Calculated properties

Compound & Space group & Case & Functional & Remark & Result & experiment \\
\hline
Sr$_2$Rh$_3$Zn & R$\bar{3}$m & neutral Rh vacancy defect, pure-element reservoirs, 24-atom supercell & r²SCAN & - & formation energy E$_f$ 1.12 eV & - \\
SrYCuS$_3$ & P2$_1$/m & - & GGA-PBEsol & doubtful & effective mass of electrons 0.57 m_0 & - \\
MnAlSi(100) & P4/nmm & 9.5-Å-thick slab & optB86b-vdW & - & electron work function 4.71 eV & - \\
ordered In$_{0.6}$Al$_{0.4}$As$_{0.8}$Sb$_{0.2}$(010) & Imm2 & 8.5-Å-thick slab & GGA-PBEsol & - & ionization energy 4.75 eV & - \\
CaMgLaAg & P4mm & - & HSE & doubtful: it includes the strain energy of another functional's geometry & formation energy from the elements -0.19 eV/atom & - \\
ZrSe$_3$ & P2$_1$/m & - & rev-vdW-DF2 & - & volume 23.9 Å³ per atom & volume = 23.74 Å³/atom (diffraction) \\
ScAg$_8$Zn$_2$(110) & C2/m & 11.9-Å-thick slab & r²SCAN & - & average nearest-neighbor distance 2.739 angstrom; slab thickness between the outermost nuclei 10.95 angstrom; shortest interatomic contact 2.661 angstrom & - \\
Cu$_2$CdSnS$_4$ & Fmm2 & - & vdW-DF & - & effective mass of electrons 0.09 m_0 & - \\